Task: estimate the r²SCAN result for RbTa(PO4)2 (R-3, rhombohedral).
Answer: cell volume per atom 16 Å^3/atom

Q: What does HSE06 give for NaAu3HfSe4 (P-43m, cubic)?
A: The calculated bandgap is 0.9 eV.

Task: estimate the r2SCAN+rVV10 result for TlAuSe (P63/mmc, hexagonal).
Answer: density 10.36 g cm⁻³, E_hull (compound itself excluded from the hull) 81 meV/atom, cohesive energy (E_coh) 3.16 eV atom⁻¹ and DOS at EF 0.05 per eV per atom

Task: estimate the r2SCAN+D4 result for LiCdBr3 (P3m1, trigonal).
Answer: ΔHf -1.3 eV atom⁻¹

Task: estimate the r²SCAN result for CrO (I4/mmm, tetragonal).
Answer: net magnetic moment μ 0.0 μB per atom

Q: What does r2SCAN+rVV10 give for LiClO4·3H2O (P63mc, hexagonal)?
A: The density is 2.05 g cm⁻³, the E_hull (compound itself excluded from the hull) is 10 meV/atom and the cohesive energy (E_coh) is 3.40 eV atom⁻¹.
In the lab, it shows a density of 1.89 g/cm³.

Task: estimate the r2SCAN+rVV10 result for 3R-NbS2.
Answer: cell volume per atom 20 Å^3/atom

Q: What does PBE give for TiMn2Si6 (C222, orthorhombic)?
A: The ΔHf is -0.4 eV atom⁻¹.

Task: estimate the r²SCAN result for BiF3 (I-4, tetragonal).
Answer: net magnetic moment μ 0.0 μB per atom

Q: What does HSE06 give for AgScTe2 (P3m1, trigonal)?
A: The cell volume per atom is 29 Å^3/atom.

Task: estimate the r2SCAN+rVV10 result for K2RuF6 (C2/m).
Answer: density 3.83 g cm⁻³, E_hull (compound itself excluded from the hull) -105 meV/atom and cohesive energy (E_coh) 4.17 eV atom⁻¹

Q: What does r²SCAN give for epsilon-NiIn (P6/mmm)?
A: The bulk modulus B is 118 GPa.

Task: estimate the r²SCAN result for TlVCl3 (P63/mmc, hexagonal).
Answer: density 4.81 g cm⁻³, E_hull (compound itself excluded from the hull) -31 meV/atom and cohesive energy (E_coh) 3.66 eV atom⁻¹

Q: What does r2SCAN+U give for Cd3CoO5 (P4/nmm)?
A: The maximum atomic magnetic moment μ_max is 2.97 Bohr magnetons, the magnetic polarization J is 0.00 T and the min(E_non-FM) − EFM is -89 meV per magnetic atom.

Q: What does r²SCAN give for Ga2S3 (R3m, rhombohedral)?
A: The density is 3.77 g cm⁻³, the E_hull (compound itself excluded from the hull) is 68 meV/atom and the cohesive energy (E_coh) is 3.65 eV atom⁻¹.
As measured, Ga2S3 (Cc) has a cohesive energy of 3.92 eV per atom (heats of formation). As measured, Ga2S3 (monoclinic, wurtzite superstructure, Cc) has a density of 3.77 g/cm³.

Task: estimate the r²SCAN result for TlBa4Cu3O8 (I4/mmm, tetragonal).
Answer: ΔHf -1.8 eV atom⁻¹

Q: What does PBE give for U4ZrTi (Pmmm, orthorhombic)?
A: The net magnetic moment μ is 0.0 μB per atom.

Task: estimate the r²SCAN result for Cs2PoF6 (Fm-3m, cubic).
Answer: r2SCAN electronic dielectric constant 2.19

Task: estimate the r2SCAN+D4 result for (C3H3N3)2(I2) (P-1, triclinic).
Answer: density 2.32 g cm⁻³ and E_hull (compound itself excluded from the hull) 312 meV/atom

Task: estimate the r2SCAN+rVV10 result for CdVAsO6 (Cm, monoclinic).
Answer: ΔHf -1.8 eV atom⁻¹

Task: estimate the HSE06 result for Bi2Ge7Te10 (R3m, rhombohedral).
Answer: calculated minimum direct band gap 0.31 eV

Q: What does r2SCAN+rVV10 give for Ca(OH)2-II?
A: The density is 2.65 g cm⁻³, the E_hull (compound itself excluded from the hull) is 12 meV/atom and the cohesive energy (E_coh) is 4.56 eV atom⁻¹.
Experimentally, Ca(OH)2 (P-3m1) has a cohesive energy of 2097.9 kJ/mol (298 K, enthalpy of atomisation at 298.15 K). Experimentally, Ca(OH)2 (portlandite, P-3m1) has a density of 2.3 g/cm³.

Task: estimate the r2SCANh result for CuNiO(SO4) (C2/c, monoclinic).
Answer: cell volume per atom 11 Å^3/atom

Task: estimate the r²SCAN result for Cs3Au4Ga (Pmmn).
Answer: net magnetic moment μ 0.0 μB per atom

Task: estimate the PBEsol result for Tm2In (P63/mmc) (compare: mixture) (remark: 4f levels left out).
Answer: band gap calculated with the PBEsol functional 0.00 eV

Q: What does PBE give for UAsTe (I4/mmm)?
A: The ΔHf is -0.7 eV atom⁻¹.

Task: estimate the r2SCAN+U result for Fe2ScVO6 (R3, rhombohedral).
Answer: density 4.79 g cm⁻³ and E_hull (compound itself excluded from the hull) 30 meV/atom

Task: estimate the r²SCAN result for KNa2BO3 (Pmmn).
Answer: cell volume per atom 13 Å^3/atom
In experiments on it, the volume is 13.45 Å³/atom (diffraction).

Task: estimate the PBE result for Rb3Mg2F7 (I4/mmm).
Answer: calculated bandgap 6.4 eV

Task: estimate the r2SCAN+rVV10 result for CaHI (P4/nmm, tetragonal).
Answer: cell volume per atom 23 Å^3/atom
Measurements on CaHI (P4/nmm) find a volume of 24.70 Å³/atom (diffraction).

Q: What does rev-vdW-DF2 give for PdSCl (C2/m, monoclinic)?
A: The ΔHf is -0.5 eV atom⁻¹.

Q: What does r2SCAN+rVV10 give for NaCuO2 (Cmcm)?
A: The calculated bandgap is 0.8 eV.